compound & symmetry & system & experiment & functional & remark & result \\
\hline
Mg4FeRh5 & P4/mmm & - & - & DFT-PBEsol & without LO-TO splitting & ω_max(Γ) 326 1/cm \\
Cu2SnBr6 & R-3 & sheet, 4 layers & - & HSE06+D3 & - & cleavage energy E_cl 0.19 J m⁻² \\
Sn2TiO4 & P42/mbc & - & - & DFT (r2SCAN) & - & enthalpy of formation -2.21 eV atom⁻¹ \\
Cd5ZnSTe5 & Pmm2 & neutral native Cd interstitial (Cd_{i}), periodic cell with 24 atoms & - & r2SCAN+rVV10 & doubtful & M_tot per cell 0.083 μ_B \\
ordered Sn0.5Ge0.5Se & P3m1 & substitutional Li impurity at the Ge site (Li_{Ge}) (site 2 of 3), 1-in-9 replacement & - & hybrid DFT (HSE06) & - & calculated maximum gap around the Fermi energy 0.380 eV; calculated E_LUMO − E_HOMO 0.000 eV \\
CaCu2Al & P63/mmc & - & - & HISS & doubtful & near-Fermi-level density of states (DOS, window half-width ≈ 0.4 eV) 0.370 states/eV per atom \\
CsCl-type YbIn & - & - & volume 28.05 Å³/atom (diffraction) & DFT-PBEsol & - & average volume per atom 25.9 A^3/atom \\
CrB-type niobium monoboride(100) slab & - & thickness t = 9.8 Å & NbB (Cmcm): work function 3.61 eV (298 K) & r2SCAN+D3(BJ)-ATM & - & E_vac − E_F 4.00 eV \\
Ca4AuZn & P4/mmm & - & - & DFT-PBEsol & - & enthalpy of formation -0.35 eV atom⁻¹ \\
TaNb2C2 & R-3m & V substituting for Nb, 1 in 14 & - & DFT-PBEsol & - & near-Fermi-level density of states (DOS, window half-width ≈ 0.4 eV) 0.417 states/eV per atom \\
Cu2HgSiS4 & Pmn21 & substitutional Sn impurity at the Si site (Sn_{Si}), 1-in-4 replacement & - & BEEF-vdW & doubtful: it includes the strain energy of another functional's geometry & substitution energy 1.02 eV \\
MgSnSb2 & I-42d & - & - & hybrid DFT (HSE06) & - & enthalpy of formation -0.21 eV atom⁻¹ \\